First-principles data

Li2Pb [Cmcm]; optB88-vdW; near-Fermi-level density of states (DOS, window half-width ≈ 0.2 eV): 0.260 states/eV per atom
L10 FeNi, +1.5% biaxial strain in the (110) plane, other dimensions held; LDA+SOC; near-Fermi-level density of states (DOS, window half-width ≈ 0.2 eV): 0.735 states/eV per atom; largest on-site spin moment: 2.565 μB; highest atom-resolved orbital moment mL in absolute value: 0.060 μB [experimental value: unstrained FeNi (alloy, Fm-3m): ordered moment 2.6 μB (for Fe, neutron diffuse scattering)]
V2SiSb3 [P-4m2], on the lattice of Ti2SiSb3; GGA-PBEsol; near-Fermi-level density of states (DOS, window half-width ≈ 0.2 eV): 0.669 states/eV per atom; direction-averaged Drude plasma frequency: 2.237 eV; ωp (basal plane): 2.307 eV; c-axis unscreened plasma energy: 2.092 eV; ρ0λ averaged over transport directions: 24.63 10⁻¹⁶ Ω m²; resistivity–mean free path product in the basal plane: 22.48 10⁻¹⁶ Ω m²
CuCd₅ [P3̄m1], on the lattice of Ag5Cu; r²SCAN; near-Fermi-level density of states (DOS, window half-width ≈ 0.2 eV): 0.254 states/eV per atom; direction-averaged Drude plasma frequency: 8.245 eV; ωp (basal plane): 8.464 eV; c-axis unscreened plasma energy: 7.790 eV; ρ0λ averaged over transport directions: 9.578 10⁻¹⁶ Ω m²; resistivity–mean free path product in the basal plane: 8.754 10⁻¹⁶ Ω m²
PtPdSi₂ [Pmc2₁], on the lattice of CoPtSi2; GGA-PBEsol; near-Fermi-level density of states (DOS, window half-width ≈ 0.2 eV): 0.252 states/eV per atom
CeAu2Al [Fm-3m], on the lattice of CeAu2In; r²SCAN; near-Fermi-level density of states (DOS, window half-width ≈ 0.2 eV): 0.739 states/eV per atom; spin polarization ratio near the Fermi energy: 27.83 %; largest on-site spin moment: 0.916 μB
rock-salt TiC [Fm-3m]; r²SCAN-L; near-Fermi-level density of states (DOS, window half-width ≈ 0.2 eV): 0.137 states/eV per atom
TaVP₂ [Imm2], on the lattice of VMoP2; LDA (VWN); near-Fermi-level density of states (DOS, window half-width ≈ 0.2 eV): 0.211 states/eV per atom; mean carrier speed at the Fermi energy: 2.765 10⁵ m/s
LiPt₂Y [I4/mmm], on the lattice of YPt2Cu; BEEF-vdW; near-Fermi-level density of states (DOS, window half-width ≈ 0.2 eV): 0.511 states/eV per atom; mean carrier speed at the Fermi energy: 5.454 10⁵ m/s
V₃WC₄ [Pmm2]; WC; near-Fermi-level density of states (DOS, window half-width ≈ 0.2 eV): 0.927 states/eV per atom
GaAu₂MgCa [I4̄m2]; HSE06; near-Fermi-level density of states (DOS, window half-width ≈ 0.2 eV): 0.433 states/eV per atom
Sc2HfZn6 [P6/mmm]; r²SCAN; near-Fermi-level density of states (DOS, window half-width ≈ 0.2 eV): 0.680 states/eV per atom
RhTa [P2₁/m]; HSE06; near-Fermi-level density of states (DOS, window half-width ≈ 0.2 eV): 0.515 states/eV per atom; mean carrier speed at the Fermi energy: 5.720 10⁵ m/s
NiZnP [I4/mmm], on the lattice of MgNiP; LDA; near-Fermi-level density of states (DOS, window half-width ≈ 0.2 eV): 0.366 states/eV per atom
V5Cu [Cmmm]; r²SCAN; near-Fermi-level density of states (DOS, window half-width ≈ 0.2 eV): 1.114 states/eV per atom
CaLaCu [Cmcm]; WC; near-Fermi-level density of states (DOS, window half-width ≈ 0.2 eV): 1.104 states/eV per atom
GaZnMg [I4mm]; LDA; near-Fermi-level density of states (DOS, window half-width ≈ 0.2 eV): 0.327 states/eV per atom; mean carrier speed at the Fermi energy: 12.64 10⁵ m/s
Ga₄N₃As [P3m1], +3% uniaxial strain along [1-100]; LDA; near-Fermi-level density of states (DOS, window half-width ≈ 0.2 eV): 0.090 states/eV per atom
Pt₂YCa [P4/mmm]; rSCAN; near-Fermi-level density of states (DOS, window half-width ≈ 0.2 eV): 0.414 states/eV per atom; mean carrier speed at the Fermi energy: 7.220 10⁵ m/s
Mo3Co2Ni [P-6m2], on the lattice of Mo3Ru2Ni; HSE06; near-Fermi-level density of states (DOS, window half-width ≈ 0.2 eV): 0.622 states/eV per atom; spin polarization ratio near the Fermi energy: 10.65 %; largest on-site spin moment: 2.051 μB
Cr₄NbTi [F4̄3m]; GGA-PBEsol; near-Fermi-level density of states (DOS, window half-width ≈ 0.2 eV): 0.666 states/eV per atom
Y4RuAg3 [P4/mmm]; rev-vdW-DF2; near-Fermi-level density of states (DOS, window half-width ≈ 0.2 eV): 0.756 states/eV per atom
PdBaO₃ [Pm3̄m]; LDA (VWN); near-Fermi-level density of states (DOS, window half-width ≈ 0.2 eV): 1.151 states/eV per atom
YZrSn [P4/nmm], on the lattice of YZrBi; HSE06; near-Fermi-level density of states (DOS, window half-width ≈ 0.2 eV): 0.516 states/eV per atom
cubic Laves phase Cr₂Nb, -1.6% uniaxial strain along [001]; GGA-PBEsol; near-Fermi-level density of states (DOS, window half-width ≈ 0.2 eV): 1.147 states/eV per atom; strain energy Es: 1.668 meV atom⁻¹; uniaxial stress (tension positive): -2.406 GPa
SnGa₂Zn₂ [P3̄m1], on the lattice of Au2Ga2Sn; GGA-PBEsol; near-Fermi-level density of states (DOS, window half-width ≈ 0.2 eV): 0.392 states/eV per atom; direction-averaged Drude plasma frequency: 8.898 eV; ωp (basal plane): 8.335 eV; c-axis unscreened plasma energy: 9.927 eV; ρ0λ averaged over transport directions: 8.106 10⁻¹⁶ Ω m²; resistivity–mean free path product in the basal plane: 9.121 10⁻¹⁶ Ω m²
Zn₇P [Fm3̄m]; HSE12; near-Fermi-level density of states (DOS, window half-width ≈ 0.2 eV): 0.257 states/eV per atom
V₃S₂ [I4/mmm]; optB88-vdW; near-Fermi-level density of states (DOS, window half-width ≈ 0.2 eV): 0.670 states/eV per atom
SnCuAsTe [R3m]; r²SCAN+SOC; near-Fermi-level density of states (DOS, window half-width ≈ 0.2 eV): 0.182 states/eV per atom; mean carrier speed at the Fermi energy: 4.136 10⁵ m/s
Rh₅Ti [Cmmm], +2% uniaxial strain along [001]; r²SCAN+SOC; near-Fermi-level density of states (DOS, window half-width ≈ 0.2 eV): 1.030 states/eV per atom; strain energy Es: 4.338 meV atom⁻¹; uniaxial stress (tension positive): 4.992 GPa
Ag₃Zr₂Ge [Pmm2]; LDA; near-Fermi-level density of states (DOS, window half-width ≈ 0.2 eV): 0.383 states/eV per atom
PtFe₂Mn [I4/mmm], on the lattice of MnFe2Ni; OFR2 (remark: doubtful); near-Fermi-level density of states (DOS, window half-width ≈ 0.2 eV): 0.875 states/eV per atom; mean carrier speed at the Fermi energy: 3.096 10⁵ m/s; spin polarization ratio near the Fermi energy: -8.21 %; largest on-site spin moment: 2.327 μB